Simulation summary

Ag<sub>2</sub>Mg<sub>3</sub>Te<sub>4</sub> (P-43m, No. 215) / DFT-PBEsol / formation energy per atom -0.53 eV atom⁻¹
AlInO<sub>3</sub> (R32, No. 155) / DFT-PBEsol / static dielectric constant 13.1
TaNbN2 (P-6) / revTPSS (remark: doubtful: it includes the strain energy of another functional's geometry) / formation energy per atom -1.14 eV atom⁻¹
cubic CsHgCl3 (Pm-3m) / DFT (LDA) / atomic volume 28.0 Å^3/atom [observed: volume 32.20 Å³/atom (diffraction)]
SnSi<sub>7</sub> (P-43m, No. 215), under uniaxial strain of +0.5% in the [110] direction / DFT-r2SCAN / atomic volume 21.8 Å^3/atom
SnZn<sub>2</sub>GeO<sub>6</sub> (R3, No. 146), +1.6% isotropic strain within the (10-10) plane / DFT-PBEsol / atomic volume 10.6 Å^3/atom
Cr2F3Cl3, sheet, +1.6% uniaxial strain in its plane, at right angles to a shortest lattice vector / DFT-PBE (remark: doubtful) / ionization potential (IP) 6.31 eV
Al<sub>3</sub>B<sub>5</sub>Ge (Amm2, No. 38) / PET-MAD-S 1.6 (machine-learned potential) (remark: without LO-TO splitting) / ω<sub>max</sub>(Γ) 943 cm-1
berlinite (AlPO<sub>4</sub>) (P3<sub>1</sub>21, No. 152), (0001) in-plane biaxial strain of +1.6%, no out-of-plane cell relaxation / CHGNet 0.3.0+D3(BJ) (machine-learned potential) / strain-induced change in total energy 0.968 meV atom⁻¹ / avg. in-plane stress (+ = tension) 0.734 GPa
Be<sub>3</sub>CS (P3m1, No. 156), -1.2% isotropic strain within the (0001) plane / PBE+D3(BJ) / frequency of the lowest Γ-point optical mode (negative values denote imaginary frequencies) 135.5 cm-1 / ε<sub>∞</sub> (isotropic average) 8.594
Al<sub>2</sub>Y<sub>3</sub>InN<sub>6</sub> (P3m1, No. 156) / DFT-PBEsol / atomic volume 14.9 Å^3/atom
SC16 GaAs / DFT-PBEsol / frequency of the lowest Γ-point optical mode (negative values denote imaginary frequencies) 62.13 cm-1
Ga<sub>2</sub>Li<sub>2</sub>SSe<sub>3</sub> (P3m1, No. 156) / optB88-vdW (remark: doubtful) / N(E) within ~0.2 eV of E<sub>F</sub> 0.151 states/eV per atom
Zn<sub>5</sub>Hg<sub>3</sub>S<sub>8</sub> (P3m1, No. 156), (0001) in-plane biaxial strain of +3%, no out-of-plane cell relaxation / MACE-MPA-0 (machine-learned potential) / strain-induced change in total energy 15.81 meV atom⁻¹ / avg. in-plane stress (+ = tension) 3.458 GPa
SnSi<sub>3</sub>Ge<sub>4</sub> (Cm, No. 8), +1.6% isotropic strain within the (001) plane / DFT-r2SCAN / atomic volume 23.6 Å^3/atom
Sn<sub>2</sub>Ag<sub>3</sub>Li<sub>3</sub> (Pmm2, No. 25), +2% isotropic strain within the (001) plane / DFT-PBE / atomic volume 18.8 Å^3/atom
TeSe<sub>5</sub> (P1, No. 1), under uniaxial strain of -2% in the [001] direction / DFT-PBEsol / calculated band gap 0.32 eV
WSeTe, free-standing 2D crystal, strained +2.4% along both in-plane axes / DFT-PBEsol (remark: without LO-TO splitting) / ω<sub>max</sub>(Γ) 276 cm-1
M'-TaYO<sub>4</sub> (P2/c, No. 13) / DFT-PBE / orientationally averaged effective hole mass (harmonic average) 2.078 mₑ
Mo<sub>2</sub>S<sub>3</sub>Se (P-6m2, No. 187), ordered, space group P-6m2, 20% unlike pairs / DFT (LDA) (remark: doubtful: it includes the strain energy of another functional's geometry) / formation energy per atom -1.06 eV atom⁻¹
Ta4OsFe2Ir (R-3m), -3.6% uniaxial strain along [0001] / DFT-r2SCAN / atomic volume 15.2 Å^3/atom
dhcp La (P6<sub>3</sub>/mmc, No. 194), initial structure: P63/mmc / DFT-r2SCAN / Debye temperature from elastic constants 148.4 K [observed: Debye temperature 142 K (low-temperature value)]
Co2Pd2GeSi3 (Pm) / DFT-PBE / N(E) within ~0.2 eV of E<sub>F</sub> 0.292 states/eV per atom
rock-salt CsBr / DFT-PBEsol / ε<sub>∞</sub> (isotropic average) 2.650 [observed: CsBr (Pm-3m): electronic permittivity 2.78 (square of refractive index)]